With r2SCAN0, we obtain for β-NaCaAlF6 an enthalpy of formation of -3.93 eV atom⁻¹. With r2SCAN, we obtain for tetragonal EuIr3P (space group I4/mmm) a V/N of 17.0 Å3/atom. Calculations on monoclinic Ba2TiReO6 (space group P2_1/m) with r2SCAN+U yield a volumetric mass density of 6.74 g/cm^3 and a density of states at the Fermi energy of 0.075 per eV per atom. Calculations on trigonal beryllium silicon nitride (space group P3m1) with PBE yield a V/N of 7.6 Å3/atom. Measurements on BeSiN2 (Pna21) find a volume of 8.36 Å³/atom (diffraction).